Ga4AlP4Sb (Imm2) | DFT-HSE06 | calculated bandgap energy: 1.37 eV
TaNb6Au (Pm-3) | BLYP | volume: 19.0 Å³/atom
W4V2CN (P-3m1) | PBEsol+DMFT | max. long-lived d moment (PM state): 0.393 μB | highest instantaneous on-site magnetic moment of the d electrons: 1.926 μB | quasiparticle mass renormalisation: 1.282
La2AgZn3 (P-6m2) | DFT-PBEsol | minimum optical phonon frequency ω_min at the Γ point (imaginary modes negative): 63.43 cm^-1
SrIn2H2 (P-3m1) | DFT-PBEsol | K0: 40 GPa
Ru2PtCuAl2 (C2) | DFT-PBEsol | isotropic aggregate VP: 5.732 km s⁻¹ | polycrystalline transverse sound velocity: 3.003 km s⁻¹ | Debye temperature from elastic constants: 419.6 K
NbRhCo4 (F-43m) | DFT (LDA) (remark: doubtful) | formation enthalpy: -0.19 eV per atom
Ba6HfO8 (Fm-3m), at 2 gigapascals | DFT-PBEsol | volume: 19.7 Å³/atom
CrGe2 (P6222), on the lattice of CrSi2 | DFT-r2SCAN | average nearest-neighbor distance: 2.451 Å | ⟨dNN⟩ (Ge site, 10-fold coordination): 2.494 Å
K2BaSrSb2 (P-4m2) | DFT (LDA) | electron effective mass m*: 0.21 m₀
Hf2Au3Ag (P4mm) | DFT-r2SCAN | direction-averaged ωp: 2.647 eV | Drude ħω_p (ab-plane component): 2.824 eV | intraband plasma energy for polarisation parallel to the c axis: 2.253 eV | direction-averaged ρλ: 26.84 10⁻¹⁶ Ω m² | resistivity–mean free path product in the basal plane: 22.85 10⁻¹⁶ Ω m² | (ρλ)_c: 41.27 10⁻¹⁶ Ω m²
SrCo3Al2 (P6/mmm) | DFT-r2SCAN | D(E) averaged from about 0.4 eV below to about 0.4 eV above EF: 0.521 states/eV per atom | spin polarization around the Fermi energy: -36.63 % | highest zone-center phonon frequency of the computed cell: 379.8 cm^-1 | maximum atom-resolved spin moment: 1.474 μB
LuNbO4 (lutetium niobate) (C2/m) | DFT-r2SCAN | minimum optical phonon frequency ω_min at the Γ point (imaginary modes negative): 36.59 cm^-1
BaIr (R-3m), at 6 gigapascals | DFT-r2SCAN (remark: doubtful) | D(E) averaged from about 0.2 eV below to about 0.2 eV above EF: 0.707 states/eV per atom
zinc-blende ZnO | DFT-HSE06 | volume: 11.9 Å³/atom [measured: ZnO (P63mc): volume 11.90 Å³/atom (298 K, diffraction)]
AcScTeO6 (P312), uniaxial strain ∥ [0001]: -2% | DFT-r2SCAN | volume: 14.6 Å³/atom
Ta2SiGe3 (Cm) | DFT-PBEsol | D(E) averaged from about 0.2 eV below to about 0.2 eV above EF: 0.272 states/eV per atom | arithmetic mean of the Voigt and Reuss shear moduli: 137.8 GPa | polycrystalline Young's modulus (Hill): 325.4 GPa | direction-averaged ωp: 5.572 eV | direction-averaged ρλ: 13.58 10⁻¹⁶ Ω m² | νH: 0.181
Ga3BiSe4Te2 (Cm) | DFT (LDA) | formation enthalpy: -0.33 eV per atom
W2Ta3 (C2/m) | SevenNet-0 (machine-learned potential) (remark: without LO-TO splitting) | top zone-centre optical mode: 150 cm^-1
scheelite zirconium germanate | AM05 | mean electronic dielectric constant ε∞: 4.893 | mean long-wavelength refractive index: 2.212 | refractive index difference ne − no: -0.060
Sc3N2 (P-3m1) | mBEEF | formation enthalpy: -1.67 eV per atom
ordered Ge0.25Si0.75 (Pmmn), (001) biaxial strain, ε = +1.5% | MN12-SX | calculated smallest direct gap: 1.029 eV
Ca3MgPBiI2 (Pm) | r2SCAN+rVV10 | electron effective mass m*: 0.42 m₀
ZrV2C2 (Immm), lattice parameters set to TiV2C2 values | SevenNet-l3i5 (machine-learned potential) | minimum optical phonon frequency ω_min at the Γ point (imaginary modes negative): 153.3 cm^-1
Pt2S2SeTe (P3m1) | rVV10 | D(E) averaged from about 0.2 eV below to about 0.2 eV above EF: 0.272 states/eV per atom | arithmetic mean of the Voigt and Reuss shear moduli: 27.73 GPa | polycrystalline Young's modulus (Hill): 70.17 GPa | C11: 152.2 GPa | C12: 50.24 GPa | C13: 34.78 GPa
Be3ZnSe4 (P-43m), at 10 GPa | DFT-HSE06 (remark: without LO-TO splitting) | top zone-centre optical mode: 627 cm^-1
SrMgCdN2 (I4mm), on the lattice of SrMgZnN2 | DFT-r2SCAN | minimum optical phonon frequency ω_min at the Γ point (imaginary modes negative): -228.1 cm^-1
antifluorite sodium sulfide | mBEEF | volume: 22.5 Å³/atom [measured: volume 23.39 Å³/atom (diffraction)]
In2H2O2SeS (Pm) | DFT-HSE06 | calculated bandgap energy: 1.99 eV
Zr6Cr3NiIr2 (Cmmm) | SevenNet-0 (machine-learned potential) | arithmetic mean of the Voigt and Reuss shear moduli: 41.44 GPa | polycrystalline Young's modulus (Hill): 115.4 GPa | νH: 0.392 | isotropic aggregate VP: 5.028 km s⁻¹ | polycrystalline transverse sound velocity: 2.118 km s⁻¹ | Debye temperature from elastic constants: 276.4 K
FrRb2TaO4 (I-42m), (001) biaxial strain, ε = +1% | HSE06+BSE | binding energy of the lowest Q = 0 exciton: 0.745 eV | n(589 nm) with excitonic effects: 1.781
FePt2Ni (P4/mmm) | optPBE-vdW | D(E) averaged from about 0.2 eV below to about 0.2 eV above EF: 0.935 states/eV per atom | Fermi velocity averaged over the Fermi surface: 2.957 10⁵ m/s | spin polarization around the Fermi energy: -60.24 % | maximum atom-resolved spin moment: 3.126 μB